Computed values

1. FeSi-type PtAl: PET-OMat-S (machine-learned potential) E_form -1.05 eV per atom; vs measured: formation enthalpy = -199.9 kJ/mol (quoted from the de Boer and Pretorius compilations)
2. TaRu3Al2 in P4/mmm: MS-B86bl E_form -0.72 eV per atom
3. Ti2WSi6 in C222: DFT-r2SCAN E_form -0.47 eV per atom
4. Zr2MoAu in P4/mmm: WC E_form -0.37 eV per atom
5. La2PtGa in P4/mmm: DFT-r2SCAN E_form -0.87 eV per atom
6. Ni4CdSb in C2/m: DFT (LDA) (remark: doubtful) E_form 0.05 eV per atom
7. Ni6BSn2 in Fm-3m: AM05 E_form -0.29 eV per atom
8. LaHgSi in I41md: PET-OMAD-S (machine-learned potential) E_form -0.59 eV per atom